Simulation summary

Crystal  Symmetry  System  Method  Result  measured
Mn₂Cu₂GeSb  Pmm2  under biaxial strain of +2% in the (100) plane  DFT-PBEsol  lattice constant a 3.657 Å; lattice constant b 3.911 Å; lattice constant c 6.274 Å; density 7.982 g/cm³; mean distance to the nearest neighbour 2.537 Å; shortest distance from Cu to its first shell of neighbours 2.513 Å  -
ordered Ga₀.₇₅Al₀.₂₅N  P3m1  under biaxial strain of -0.5% in the (0001) plane  DFT (LDA)  lattice constant a 3.124 Å; lattice constant c 10.23 Å; density 5.610 g/cm³; mean distance to the nearest neighbour 1.906 Å; shortest distance from Ga to its first shell of neighbours 1.916 Å; longest distance from Ga to its first shell of neighbours 1.941 Å  -
La₃ScMn₂O₈  P4mm  -  PBE+U  lattice constant a 4.055 Å; lattice constant c 12.16 Å  -
Ti₂NbVO₈  Cmm2  uniaxial strain ε = +3.6% along [010]  DFT-PBE  lattice constant a 6.581 Å; lattice constant b 6.883 Å; lattice constant c 5.956 Å; density 4.525 g/cm³; mean distance to the nearest neighbour 1.919 Å; shortest distance from O to its first shell of neighbours 1.868 Å  -
La₄Ti₃O₁₂  R3̄  -  DFT-PBE  lattice constant a 5.597 Å; lattice constant c 26.38 Å; density 6.203 g/cm³; mean distance to the nearest neighbour 2.029 Å  a = 5.551, c = 26.178 Å (12R)
Zn₂HfGeO₆  R3  under 4 GPa pressure  DFT-PBEsol  lattice constant a 5.120 Å; lattice constant c 13.67 Å; density 7.671 g/cm³; mean distance to the nearest neighbour 1.929 Å  -
TiO2(B)  C2/m  +1.6% biaxial strain in the (001) plane  DFT-PBE  lattice constant a 12.47 Å; lattice constant b 3.819 Å; lattice constant c 6.553 Å; density 3.561 g/cm³; mean distance to the nearest neighbour 1.874 Å; shortest distance from O to its first shell of neighbours 1.774 Å  TiO2 (C2/m): a = 12.197, b = 3.754, c = 6.535 Å (on the paper's own axes); unstrained TiO2 (TiO2(B), monoclinic, C2/m): density = 3.73 g/cm³
MoReS₂Se₂  Cm  under biaxial strain of +3% in the (100) plane  PBE+D3(BJ)  lattice constant a 12.17 Å; lattice constant b 3.261 Å; lattice constant c 5.795 Å; density 7.381 g/cm³; mean distance to the nearest neighbour 2.430 Å; shortest distance from Se to its first shell of neighbours 2.536 Å  -
TaVO₅  Pm  under 3 GPa pressure  DFT-r2SCAN  lattice constant a 3.749 Å; lattice constant b 3.599 Å; lattice constant c 6.320 Å; density 6.177 g/cm³; mean distance to the nearest neighbour 1.808 Å; change in volume -3.244 %  -
Mo2SSe3  P3m1  -  r2SCAN+D3(BJ)  lattice constant a 3.268 Å; lattice constant c 12.83 Å; density 6.452 g/cm³; mean distance to the nearest neighbour 2.486 Å; shortest distance from S to its first shell of neighbours 2.416 Å; longest distance from S to its first shell of neighbours 2.416 Å  -
Si2GeSn  Cm  -  DFT-PBEsol  lattice constant a 17.71 Å; lattice constant b 4.000 Å; lattice constant c 8.249 Å; density 4.338 g/cm³; mean distance to the nearest neighbour 2.432 Å; β of the conventional cell 103.4 °  -
K3SbTe4  R3c  -  DFT-PBE  lattice constant a 12.36 Å; lattice constant c 14.77 Å; density 3.824 g/cm³; mean distance to the nearest neighbour 3.052 Å; shortest distance from Te to its first shell of neighbours 2.762 Å; longest distance from Te to its first shell of neighbours 2.772 Å  -
TaNb₅P₆  Cm  -  DFT-r2SCAN  lattice constant a 11.91 Å; lattice constant b 3.334 Å; lattice constant c 10.01 Å; density 7.233 g/cm³; mean distance to the nearest neighbour 2.536 Å; β of the conventional cell 106.2 °  -
ordered W₀.₅Mo₀.₅O₂  P6̄m2  -  PBE+D3(BJ)  lattice constant a 2.823 Å; lattice constant c 10.00 Å; density 8.271 g/cm³; mean distance to the nearest neighbour 2.043 Å; shortest distance from Mo to its first shell of neighbours 2.038 Å; longest distance from Mo to its first shell of neighbours 2.038 Å  -
Co4HfZrSi4  C2/m  +0.75% biaxial strain in the (100) plane  DFT-PBE  lattice constant a 10.29 Å; lattice constant b 3.764 Å; lattice constant c 7.525 Å; density 7.562 g/cm³; mean distance to the nearest neighbour 2.374 Å; shortest distance from Zr to its first shell of neighbours 2.906 Å  -
10H-zinc sulfide  -  P63mc configuration 1 prior to optimization  DFT-PBEsol  lattice constant a 3.783 Å; lattice constant c 30.92 Å; density 4.222 g/cm³; mean distance to the nearest neighbour 2.317 Å; shortest distance from Zn to another atom 2.316 Å  a = 3.824, c = 31.2 Å (wurtzite 10H); ZnS (phase not stated): density = 4.09 g/cm³ (298 K, CVD)